Relaxed structures from a DFT study of Er on Mg's site in MgF2 (P42/mnm)

They can include metastable forms and reference structures, such as a clean host or a free molecule. Learned potentials proposed many of the starting structures, and made any amorphous part.

A periodic cell (ErF52Mg25, net moment 1 μB), relaxed in DD-RSH-CAM with forces of up to 0.19 eV/Å left:
78
Lattice="9.2388 0 -3.0447 0 4.6194 -9.1341 4.6194 9.2388 0" pbc="T T T"
Mg 6.914 6.926 -10.633
F 10.146 8.33 -10.633
F 8.33 10.127 -10.642
Mg 11.47 11.48 -10.624
F 10.127 12.941 -10.645
F 8.297 5.548 -10.335
Mg 4.647 9.268 -9.158
Mg 4.617 4.633 -9.13
F 10.67 6.05 -9.118
F 1.554 6.147 -9.134
F 5.985 6.052 -9.111
F 3.268 7.889 -9.138
F 7.803 7.856 -9.111
Mg 9.215 9.22 -9.115
F 10.609 10.62 -9.111
F 6.042 10.656 -9.14
F 12.413 12.432 -9.121
F 7.839 12.462 -9.137
Mg 9.234 4.617 -8.956
F 12.954 10.158 -7.707
F 5.513 3.723 -7.62
F 3.723 5.54 -7.598
Mg 6.919 6.934 -7.602
Mg 2.382 6.999 -7.581
F 10.133 8.326 -7.605
F 5.529 8.352 -7.635
F 8.327 10.138 -7.607
F 3.71 10.152 -7.633
Mg 11.525 11.546 -7.607
Mg 6.949 11.557 -7.596
F 8.322 5.527 -7.516
F 0.941 3.69 -7.286
F 3.26 3.198 -6.072
F 7.796 3.234 -6.099
Mg 4.631 4.621 -6.089
F 6.026 6.027 -6.089
F 10.626 5.994 -6.106
F 7.836 7.831 -6.09
F 3.235 7.863 -6.073
Mg 9.23 9.236 -6.09
Mg 4.643 9.262 -6.149
F 6.065 10.623 -6.081
F 10.601 10.659 -6.107
Mg 9.219 4.595 -6.03
F 12.918 10.169 -4.891
F 5.539 8.331 -4.662
Mg 2.338 2.311 -4.572
Mg 6.912 2.301 -4.584
F 5.535 3.719 -4.572
F 3.728 5.531 -4.574
Mg 2.311 6.929 -4.567
Mg 6.942 6.923 -4.576
Mg 11.48 6.859 -4.599
F 10.139 8.317 -4.582
F 8.35 10.135 -4.559
F 0.908 3.699 -4.472
F 10.152 3.706 -4.546
F 8.332 5.504 -4.544
Mg 4.627 9.241 -3.22
F 1.449 1.426 -3.059
F 3.253 3.237 -3.068
Mg 4.646 4.637 -3.064
F 6.06 6 -3.068
F 3.192 7.808 -3.062
F 7.879 7.804 -3.068
F 6.026 1.393 -3.042
F 7.823 3.198 -3.039
Mg 9.216 4.588 -3.022
F 10.595 5.968 -3.043
F 12.308 7.711 -3.045
Mg 9.245 9.223 -3.049
F 5.568 8.306 -1.847
Mg 2.391 2.375 -1.556
F 3.736 0.916 -1.534
F 5.532 3.728 -1.538
F 3.717 5.527 -1.546
Mg 6.949 6.93 -1.547
Er 4.624 9.237 -0.008
